DFT results

Ba₂NiO₆Re in Fm-3m
functional: PBE+U
net magnetic moment μ: 0.30 μB/atom
experimental value: saturation moment per atom = 0.1 μB

MgO₃Sn in R32
functional: PBEsol
remark: doubtful: it includes the strain energy of another functional's geometry
E_form: -2.22 eV atom⁻¹

F₃P₃Pb₂Ti₂ in Pmmm, -4.5% biaxial strain in the (001) plane
functional: LDA
D(E) averaged from about 0.2 eV below to about 0.2 eV above EF: 0.352 states/eV per atom
E(ε) − E(0): 44.20 meV/atom
mean biaxial stress (tension positive): -9.810 GPa

AlGa₂N₃ in Cc
functional: PBE0@PBE
calculated bandgap: 4.49 eV
experimental value: AlGa2N3 (alloy, P63mc): band gap = 4.09 eV (film, photoluminescence peak)

C₅HfSi₄ in I-4m2
functional: GFN1-xTB (tight binding)
lowest optical phonon frequency at Γ (imaginary shown as negative): 82.42 1/cm

alpha-cristobalite SiO2 in P41212
functional: PBE
lowest optical phonon frequency at Γ (imaginary shown as negative): 38.91 1/cm
mean clamped-ion dielectric constant: 2.220
experimental value: electronic permittivity = 2.21 (in the basal plane)

hexagonal InNi₂
functional: r2SCAN
remark: doubtful: the average over energy may be far from the value at the Fermi level itself, and can even change the other way
D(E) averaged from about 0.2 eV below to about 0.2 eV above EF: 0.584 states/eV per atom

Tl4V2O7 in P-3m1, +1% uniaxial strain along [1-100]
functional: PBE
lattice parameter a: 6.111 Å
c lattice constant: 7.911 Å
mass density: 6.753 g cm⁻³
nearest-neighbor distance averaged over all atoms: 2.017 Å
minimum distance from V to its nearest neighbors: 1.704 Å
d_max from V to its first coordination shell: 1.814 Å
experimental value: unstrained Tl4V2O7 (P-3m1): a = 5.939, c = 7.732 Å (293 K, diffraction); unstrained Tl4V2O7 (phase not stated): density = 8.21 g/cm³ (292 K)

defect chalcopyrite CdGa₂Se₄ in I-4, -1% biaxial strain in the (110) plane
functional: GLLB-SC
calculated bandgap: 2.52 eV
experimental value: unstrained CdGa2Se4 (defect chalcopyrite, I-4): band gap = 2.43 eV (298 K)

AgAlF₅K in Pmmm, +1.12% shear strain between [001] and [100]
functional: PBE
remark: doubtful
hole effective mass (harmonic mean over directions): 4.978 m₀

BiNaO₂ in R-3m
functional: PBE
mass density: 7.026 g cm⁻³
nearest-neighbor distance averaged over all atoms: 2.469 Å
lattice parameter a: 3.543 Å
c lattice constant: 17.22 Å
average Na-site bond length (6 nearest neighbors): 2.562 Å

N₈Si₃Zr₃ in P-6
functional: WC
remark: doubtful: it includes the strain energy of another functional's geometry
E_form: -1.19 eV atom⁻¹

Al₂NbO₈Ta in Cm, +1% uniaxial strain along [100]
functional: PBEsol
calculated direct band gap: 3.067 eV

O₂Ti in Fd-3m
functional: PBE
lattice parameter a: 8.404 Å
mass density: 1.788 g cm⁻³
nearest-neighbor distance averaged over all atoms: 1.820 Å
minimum distance from Ti to its nearest neighbors: 1.820 Å
d_max from Ti to its first coordination shell: 1.820 Å
experimental value: O2Ti (phase not stated): density = 4.24 g/cm³ (given as specific gravity)

ordered In₀.₂Al₀.₈P in R3m, -1% uniaxial strain along [0001]
functional: SCAN
mean atomic volume: 21.2 Å³ per atom

Hf₂O₆SnSr in Pmm2
functional: PBE
Hill shear modulus: 57.35 GPa
Young's modulus E in the Hill approximation: 149.5 GPa
Poisson's ratio (Voigt–Reuss–Hill average): 0.303
longitudinal wave velocity of the polycrystalline aggregate: 5.184 km/s
isotropic aggregate VS: 2.756 km/s

CoPtCu in P3m1, +1.6% biaxial strain in the (0001) plane
functional: PBEsol
D(E) averaged from about 0.2 eV below to about 0.2 eV above EF: 0.966 states/eV per atom
mean magnitude of the group velocity on the Fermi surface: 3.522 10⁵ m/s
spin polarisation near the Fermi level: -62.30 %
largest local magnetic moment (spin contribution): 1.784 μ_B
E(ε) − E(0): 7.636 meV/atom
mean biaxial stress (tension positive): 6.310 GPa

ordered Ga₀.₅Al₀.₅N in Pmc2₁
functional: PBEsol
average electron effective mass: 0.25 m₀

ordered W₀.₅Mo₀.₅Te₂ in P-3m1, -1.6% biaxial strain in the (0001) plane
functional: rev-vdW-DF2
average electron effective mass: 0.45 m₀

C49 Si₂Ti in Cmcm
functional: vdW-DF
D(E) averaged from about 0.2 eV below to about 0.2 eV above EF: 0.284 states/eV per atom

ordered Pd₂Ge₀.₅Sn₀.₅ in P-6m2, at 7.5 GPa
functional: WC
D(E) averaged from about 0.2 eV below to about 0.2 eV above EF: 0.452 states/eV per atom

AlGeO₆Si in P2
functional: LDA
lattice parameter a: 5.200 Å
unit-cell parameter b: 5.922 Å
c lattice constant: 5.235 Å
mass density: 2.614 g cm⁻³
nearest-neighbor distance averaged over all atoms: 1.663 Å
β (conventional cell): 118.2 °

AlAsNi₂ in Pmc2₁, -2% biaxial strain in the (010) plane
functional: PET-OMat-S (machine-learned potential)
mean atomic volume: 13.3 Å³ per atom

stannite CdCu₂Se₄Sn
functional: PET-OMat-S+D3(BJ) (machine-learned potential)
remark: without LO-TO splitting
ω_max(Γ): 229 1/cm